First-principles data

BaAuSbTe3 (P21/m) was studied in r2SCAN, where its lattice constant a equals 9.282 Å, its lattice constant b equals 4.511 Å and its lattice constant c equals 9.940 Å.

Within r2SCAN, platinum on the gold site in BaAu3Ga2 (P6/mmm) (1 in 18) is found to have a lattice constant a of 6.160 Å, a lattice constant c of 3.952 Å, a mean distance from the doped site to its 4 nearest neighbours of 2.566 Å and a change in volume per atom of -0.759 %.

Measurements on Sr2Sb2O7 (Imma) find a = 7.456, b = 10.371, c = 7.686 Å (powder, on the paper's own axes). Sr2Sb2O7 (strontium pyroantimonate) (Imma) was studied in HSE06, where its lattice constant a equals 7.468 Å, its lattice constant b equals 10.39 Å and its lattice constant c equals 7.703 Å.

Within r2SCAN, tin on the indium site in InGaPSb (P3m1) (11.1% Sn) is found to have a lattice constant a of 4.249 Å, a lattice constant c of 7.059 Å, a mean distance from the doped site to its 4 nearest neighbours of 2.701 Å and a change in volume per atom of 0.627 %.

Au2SeCl2 (P-1) was studied in r2SCAN, where its lattice constant a equals 3.683 Å, its lattice constant b equals 7.328 Å, its lattice constant c equals 9.446 Å, its density equals 7.367 g/cm³, its mean distance to the nearest neighbour equals 2.384 Å and its shortest distance between two atoms equals 2.368 Å.

Gallium on the antimony site in Sr2Sb (I4/mmm) (1 in 10) was studied in r2SCAN (remark: doubtful: the cells may be in different spin or electronic states, so their differences needn't come from the stated change), where its lattice constant a equals 5.020 Å, its lattice constant c equals 17.94 Å, its mean distance from the doped site to its 9 nearest neighbours equals 3.499 Å and its change in volume per atom equals -0.440 %.

Within r2SCAN+D3(BJ), Cd substituting for Zn (next to 2 Br and 2 Cl) in Zn2Cl3Br (Pmm2) (1 in 8) is found to have a lattice constant a of 3.739 Å, a lattice constant b of 3.770 Å, a lattice constant c of 10.85 Å, a mean distance from the doped site to its 4 nearest neighbours of 2.537 Å and a change in volume per atom of 2.357 %.

Hf4Co7Si6 (Im-3m) was studied in r2SCAN, where its lattice constant a equals 7.634 Å.